Compound	Symmetry	Case	experimental value	Functional	Result
wurtzite indium arsenide	-	-	InAs (F-43m): volume 27.79 Å³/atom (diffraction)	MACE-MPA-0 (machine-learned potential)	volume 29.7 Å³/atom
La₂SbF₂Cl	P4mm, no. 99	-	-	GGA-PBE	density 5.789 g/cm³; mean distance to the nearest neighbour 2.754 Å; lattice constant a 4.368 Å; lattice constant c 7.112 Å; mean distance from the Sb site to its 5 nearest neighbours 3.213 Å
18R-ZnS	R3m	+1% biaxial strain in the (0001) plane	unstrained ZnS (10-layer polytype, P63mc): volume 19.76 Å³/atom (diffraction)	Stillinger-Weber (force field)	volume 19.9 Å³/atom
hexagonal close-packed lithium	-	-	-	RPBE	lowest optical phonon at the zone centre (negative if imaginary) 133.1 cm⁻¹